How well do first-principles methods describe Sc(IO3)3 (R-3)?

Volume
- calculated, r²SCAN+rVV10: 14.6 Å³/atom
- expt.: 14.67 Å³/atom (diffraction)